First-principles data

With PBEsol, we obtain for cesium lead triiodide in Amm2 an energy relative to the Pnma phase of 26.47 meV per atom.
Calculations on KNbH$_3$ in Pm$\bar{3}$m (+2% biaxial strain parallel to (111)) with r2SCAN yield an E$_{strained}$ − E$_{unstrained}$ of 3.487 meV per atom and an average in-plane stress (σ$_{xx}$ + σ$_{yy}$)/2 (tensile > 0) of 2.784 GPa.
With MEAM (force field), we obtain for MnCoNi$_2$ in Pmmm ([001] axis strained uniaxially by -3%) a mean atomic volume of 11.2 Å³/atom.
Calculations on ordered W$_{0.5}$Mo$_{0.5}$SSe in P$\bar{6}$m2 ([1$\bar{1}$00] axis strained uniaxially by -0.5%) with rev-vdW-DF2 yield a mean atomic volume of 19.1 Å³/atom.
Calculations on ordered Ga$_{0.5}$Al$_{0.5}$P$_{0.75}$As$_{0.25}$ in Pm (+3.6% axial strain along [100] at fixed cross-section) with PBEsol yield an electron effective mass m* of 0.32 mₑ.
With SevenNet-l3i5 (machine-learned potential), we obtain for Zr4CdSnC2 in P-6m2 a mean atomic volume of 18.6 Å³/atom.
Calculations on AgSbOTe in P3m1 (at 6 GPa) with revPBE+D3(BJ) (remark: doubtful) yield a density of states within about 0.4 eV of the Fermi energy of 0.407 states/eV per atom.
With PBEsol, we obtain for ZrTa$_2$Nb$_3$N$_6$ in Cm ([001] axis strained uniaxially by +0.75%) an a of 12.16 Å, a unit-cell edge length b of 2.980 Å, a c-axis length of 7.614 Å, a ρ$_{calc}$ of 10.58 g/cm^3, an average nearest-neighbour interatomic distance of 2.181 Å and a shortest Nb–X distance (X in the first shell) of 2.165 Å.
With MACE-MPA-0 (machine-learned potential), we obtain for MoNb$_2$CN$_2$ in P$\bar{6}$m2 (remark: without LO-TO splitting) a highest Γ-point phonon frequency of 602 cm-1.
With PBEsol, we obtain for PtPdNi$_2$Si$_4$ in Pm (-1.2% biaxial strain parallel to (100)) an a of 5.396 Å, a unit-cell edge length b of 3.390 Å, a c-axis length of 11.47 Å, a ρ$_{calc}$ of 8.405 g/cm^3, an average nearest-neighbour interatomic distance of 2.325 Å and a shortest Pt–X distance (X in the first shell) of 2.406 Å.
Calculations on ordered Zr$_{0.75}$Hf$_{0.25}$O$_2$ in Pmm2 ([001] axis strained uniaxially by +1%) with RPBE yield an electron effective mass m* of 0.86 mₑ.
With PET-OMat-S (machine-learned potential), we obtain for CoAu3AgCd3 in P4mm (-2.4% uniaxial strain along [001]) a mean atomic volume of 18.1 Å³/atom.
With PET-OMat-S (machine-learned potential), we obtain for LiC$_{12}$ in P6/mmm (remark: doubtful: it includes the strain energy of another functional's geometry) an E$_f$ of -0.14 eV/atom.
Calculations on tetragonal lanthanum niobate (shear strain of +1.5% between the [110] and [001] directions) with CHGNet 0.3.0 (machine-learned potential) yield an E$_{strained}$ − E$_{unstrained}$ of -0.106 meV per atom and a shear stress σ$_s$ of 0.072 GPa.
With MACE-MPA-0 (machine-learned potential), we obtain for Sr$_2$SnZrO$_6$ in Amm2 an E$_f$ of -2.85 eV/atom.
Calculations on CdZnSn4O10 in Amm2 (+2% biaxial strain in the (010) plane, other dimensions held) with HSE06@PBE yield a calculated electronic band gap of 2.14 eV.
With PET-OMAD-S (machine-learned potential), we obtain for K$_2$W$_3$O$_9$ in P$\bar{3}$m1 an elastic stiffness coefficient c$_{44}$ of 171.9 GPa, a Poisson's ratio from the Hill-averaged bulk and shear moduli of 0.256, a polycrystalline P-wave velocity of 7.269 km s⁻¹, an isotropic aggregate V$_S$ of 4.163 km s⁻¹ and an elastic Debye temperature θ$_D$ of 592.8 K.
With PBEsol, we obtain for ordered Sc$_{0.5}$In$_{0.5}$N in P4/mmm (remark: doubtful) a mean clamped-ion dielectric constant of 11.08 and a polarization-averaged long-wavelength refractive index of 3.328.
With PBE, we obtain for InAl3O6 in Cm a ρ$_{calc}$ of 4.527 g/cm^3, an average nearest-neighbour interatomic distance of 1.856 Å, an a of 12.14 Å, a unit-cell edge length b of 3.029 Å, a c-axis length of 6.025 Å and an angle between the a and c axes of the conventional cell of 105.0 °.
Calculations on Pb$_3$ZrTi$_2$O$_9$ in P4mm (+2% biaxial strain parallel to (001)) with PBEsol yield an E$_{strained}$ − E$_{unstrained}$ of 5.901 meV per atom and an average in-plane stress (σ$_{xx}$ + σ$_{yy}$)/2 (tensile > 0) of 3.853 GPa.
With r2SCAN, we obtain for In4TeSeS2 in P3m1 (remark: doubtful: it includes the strain energy of another functional's geometry) an E$_f$ of -0.61 eV/atom.
With PW91, we obtain for La$_2$Au$_4$AgPb in R$\bar{3}$m a density of states within about 0.2 eV of the Fermi energy of 0.401 states/eV per atom.
With PBE, we obtain for Ba$_2$OS in P3m1 (remark: doubtful) a hole eff. mass (directional harmonic avg.) of 2.901 mₑ.
Calculations on Ni$_2$Sn in P6$_3$/mmc with WC yield a calculated electronic band gap of 0.00 eV.
With MACE-MPA-0 (machine-learned potential), we obtain for gadolinia in C2/m a mean atomic volume of 14.4 Å³/atom. Experiment gives Gd2O3 (Ia-3) a volume of 15.70 Å³/atom (diffraction).
With PBE, we obtain for Hf2ZrSiO8 in Cm (at 7.5 GPa) a mean atomic volume of 11.8 Å³/atom.
Calculations on hexagonal WO3 in P6/mmm with LDA yield an isotropic shear modulus μ (Hill approximation) of 120.7 GPa, a VRH-averaged elastic modulus E of 299.6 GPa, an elastic stiffness coefficient c$_{11}$ of 405.2 GPa, an elastic stiffness coefficient c$_{12}$ of 93.00 GPa and an elastic stiffness coefficient c$_{13}$ of 31.80 GPa.
Calculations on MnCd$_2$Zn$_5$O$_8$ in P3m1 with PBEsol yield a density of states within about 0.4 eV of the Fermi energy of 0.063 states/eV per atom, a spin polarisation of the electronic states near the Fermi level of 65.51 % and a largest local spin magnetic moment μ$_{spin}$ of 3.754 μB.
With PBEsol, we obtain for ordered Cd$_{0.6}$Zn$_{0.4}$Se in R3m (+0.5% biaxial strain parallel to (11$\bar{2}$0)) an electron effective mass m* of 0.06 mₑ.
Calculations on magnesium silicon arsenide in Pna2$_1$ with LDA yield a hole eff. mass (directional harmonic avg.) of 0.282 mₑ.
Calculations on ZnSnO$_2$ in P4mm with LDA yield an elastic stiffness coefficient c$_{11}$ of 104.0 GPa, an elastic stiffness coefficient c$_{12}$ of 95.35 GPa, an elastic stiffness coefficient c$_{13}$ of 9.36 GPa, an elastic stiffness coefficient c$_{33}$ of 20.46 GPa and an elastic stiffness coefficient c$_{44}$ of -7.71 GPa.
Calculations on Cd2AsBr in P3m1 (-0.5% biaxial strain in the (0001) plane) with PBEsol yield a lowest optical-branch frequency at the BZ center (negative for an imaginary mode) of 31.21 cm-1.